DFT results

K1 Li1 Se1 in P4/nmm, No. 129 / DFT (r2SCAN) / B_0: 26 GPa
Bi14 S8 Te13 in R3, No. 146 / r2SCAN+rVV10 / B_0: 31 GPa
MnAl2O4 spinel in Fd-3m / DFT (r2SCAN) / B_0: 200 GPa [experiment: bulk modulus = 200 GPa (single crystal, Brillouin scattering)]
Cr1 Li4 O5 in C2/c, No. 15 / r2SCAN+rVV10 / B_0: 84 GPa
perovskite KMgF3 in Pm-3m / DFT (r2SCAN) / B_0: 78 GPa [experiment: bulk modulus = 75.1 GPa (adiabatic)]
Co1 F40 Ga8 Sn7 in C2, No. 5 / DFT (r2SCAN) / B_0: 25 GPa
Sr3AlO4F in I4/mcm / DFT (r2SCAN) / B_0: 100 GPa
Pd5InSi in P4/mmm / DFT (r2SCAN) / B_0: 168 GPa
Ag1 Pt8 S8 Sn7 in P1, No. 1 / DFT (r2SCAN) / B_0: 125 GPa
Ge64 Pt1 in R-3m, No. 166 / DFT-PBEsol / B_0: 66 GPa
Ag2 Au4 Sr1 in I4/mmm, No. 139 / DFT (r2SCAN) / B_0: 94 GPa
CuC6N5H4 in P-1, No. 2 / r2SCAN+rVV10 / B_0: 24 GPa
Ba1 P2 Si1 in C2/c, No. 15 / r2SCAN+rVV10 / B_0: 39 GPa
Ga15 Ge4 Ru1 Sb8 Te4 in Cm, No. 8 / r2SCAN+rVV10 / B_0: 56 GPa
Co3 Ga2 Ta1 in P-3m1, No. 164 / DFT (r2SCAN) / B_0: 204 GPa
CoTa2O6 in P42/mnm / DFT (r2SCAN) / B_0: 207 GPa
NaCu(SO4)F in C2/c / r2SCAN+U / B_0: 58 GPa
Co4SnSb12 in Im-3 / DFT (r2SCAN) / B_0: 91 GPa
P1 Si2 Sr5 in I4/mcm, No. 140 / r2SCAN+rVV10 / B_0: 38 GPa
Bi1 Ca1 Rb1 in P4/nmm, No. 129 / r2SCAN+rVV10 / B_0: 19 GPa
hexagonal YGaO3 in P6_3cm, No. 185 / DFT (r2SCAN) / B_0: 174 GPa
Au1 In1 Mg1 in F-43m, No. 216 / r2SCAN+rVV10 / B_0: 77 GPa
ordered ZnSnSb0.5P1.5 in C2, No. 5 / r2SCAN+rVV10 / B_0: 68 GPa
Sc5Si3 in P63/mcm / r2SCAN+rVV10 / B_0: 94 GPa